rMS-RPBEl gives LaFeAl4 (space group Pmma) (remark: doubtful: it includes the strain energy of another functional's geometry) a formation energy of -0.40 eV/atom.

DFT (r2SCAN) predicts that MoPt3 (space group P63/mmc) has a formation energy of -0.25 eV/atom.

vdW-DF3-opt2 gives monoclinic Cd$_3$PCl$_3$ (space group Pm, no. 6) a formation energy of -0.78 eV/atom.

MACE-MPA-0 (machine-learned potential) gives Sn3Si2C3 (space group Fmm2) a formation energy of 0.48 eV/atom.

SCAN+rVV10 gives ScB2 (space group Cmcm) (remark: doubtful: it includes the strain energy of another functional's geometry) a formation energy of -0.39 eV/atom. As measured, ScB2 (AlB2 type, P6/mmm) has a formation enthalpy of -1.061 eV/atom (solution calorimetry).

MACE-MPA-0 (machine-learned potential) gives cubic LiHfRhSn (space group F$\bar{4}$3m, no. 216) a formation energy of -0.73 eV/atom.

r2SCAN+D3(BJ) predicts that orthorhombic MgIn$_2$GaSn$_2$ (space group Ibam, no. 72) has a formation energy of 0.00 eV/atom.

DFT (r2SCAN) predicts that orthorhombic Nb$_3$MoSi$_2$ (space group Fmm2, no. 42) has a formation energy of -0.54 eV/atom.

rev-vdW-DF2 gives monoclinic NbPt$_2$Se$_6$ (space group C2/m, no. 12) a formation energy of -0.42 eV/atom.

LAK predicts that orthorhombic Ge$_3$N (space group Cmmm, no. 65) (remark: doubtful: it includes the strain energy of another functional's geometry) has a formation energy of 0.49 eV/atom.

DFT-LDA gives trigonal Sc$_2$MnIr$_3$ (space group P$\bar{3}$m1, no. 164) (remark: doubtful: it includes the strain energy of another functional's geometry) a formation energy of -0.57 eV/atom.

DFT (r2SCAN) gives tetragonal MgAg$_2$SiTe$_4$ (space group I$\bar{4}$2m, no. 121) a formation energy of -0.33 eV/atom.

DFT (PBEsol) gives tetragonal HfAg (space group P4/nmm, no. 129) a formation energy of -0.15 eV/atom.

optB88-vdW gives hexagonal MoTe$_2$ (space group P$\bar{6}$m2, no. 187) (remark: doubtful: it includes the strain energy of another functional's geometry) a formation energy of -0.20 eV/atom. In experiments on MoTe2 (P21/m), the formation enthalpy is -84 kJ/mol (powder, 298.15 K, quoted from O'Hare and Hope).

hybrid DFT (HSE06) gives monoclinic Nb$_2$TaW$_6$ (space group C2/m, no. 12) a formation energy of -0.07 eV/atom.

r2SCAN+D3(BJ) gives monoclinic Na$_6$H$_2$ClF$_3$ (space group Cm, no. 8) a formation energy of -1.91 eV/atom.

WC gives trigonal ScInPbCl$_6$ (space group P312, no. 149) a formation energy of -1.74 eV/atom.

WC predicts that rhombohedral NiMoF$_6$ (space group R$\bar{3}$, no. 148) (remark: doubtful: it includes the strain energy of another functional's geometry) has a formation energy of -2.12 eV/atom.

DFT-LDA gives monoclinic BaTeCl (space group C2/m, no. 12) a formation energy of -2.09 eV/atom.

PET-OMat-S (machine-learned potential) gives monoclinic K$_2$GeBr$_3$Cl$_2$I (space group Cm, no. 8) a formation energy of -1.25 eV/atom.

DFT (PBEsol) gives Sr4Cu4AsPBi2 (space group P-6m2) a formation energy of -0.63 eV/atom.

hybrid DFT (HSE06) predicts that orthorhombic Pt$_7$LiCu$_4$ (space group Pmm2, no. 25) (remark: doubtful: it includes the strain energy of another functional's geometry) has a formation energy of -0.25 eV/atom.

vdW-DF gives Ti5Ru3 (space group Im-3m) (remark: doubtful: it includes the strain energy of another functional's geometry) a formation energy of -0.55 eV/atom.

rev-vdW-DF2 predicts that Re3S3Se2Te (space group P3m1) has a formation energy of -0.18 eV/atom.